Calculated properties

Task: estimate the DFT-r2SCAN result for La4SrON4 [I4/mmm].
Answer: volume 18.4 Å³ per atom

Task: estimate the DFT-r2SCAN result for UPd2Si2 [I4/mmm].
Answer: volume 17.2 Å³ per atom
Measurements on UPd2Si2 (I4/mmm) find a volume of 17.67 Å³/atom (diffraction).

Q: What does DFT-r2SCAN give for Ni3Cu3Li4Te2O16 [Cm]?
A: The volume is 9.9 Å³ per atom.

Task: estimate the DFT-r2SCAN result for InCu3O6 [Cmmm].
Answer: volume 10.4 Å³ per atom

Q: What does r2SCAN+rVV10 give for CuZnGaSe3 [I-42d]?
A: The volume is 21.8 Å³ per atom.

Q: What does DFT-r2SCAN give for Cu2NaS2 [P-3m1]?
A: The volume is 17.0 Å³ per atom.

Task: estimate the r2SCAN+rVV10 result for Ag16Zn8Sn7VTe8S24 [Cm].
Answer: volume 24.2 Å³ per atom

Task: estimate the r2SCAN+rVV10 result for BiICl2 [C2/m].
Answer: volume 35.2 Å³ per atom

Task: estimate the r2SCAN+rVV10 result for In2GeTe [P-4m2].
Answer: volume 32.2 Å³ per atom

Q: What does r2SCAN+rVV10 give for CuTlTe [P4/nmm]?
A: The volume is 26.0 Å³ per atom.

Q: What does DFT-r2SCAN give for Eu3Au [Pnma]?
A: The volume is 34.4 Å³ per atom.

Task: estimate the DFT-r2SCAN result for Cu3MgSc2 [P4/mmm].
Answer: volume 16.5 Å³ per atom

Q: What does DFT-r2SCAN give for Zr4O [R-3]?
A: The volume is 19.1 Å³ per atom.

Q: What does r2SCAN+U+rVV10 give for Ni(NO3)2·2H2O [P21/c]?
A: The volume is 9.1 Å³ per atom.

Task: estimate the DFT-r2SCAN result for NdU2Ni9 [R-3m].
Answer: volume 14.0 Å³ per atom

Q: What does r2SCAN+rVV10 give for GaAg3 [P-6m2]?
A: The volume is 16.7 Å³ per atom.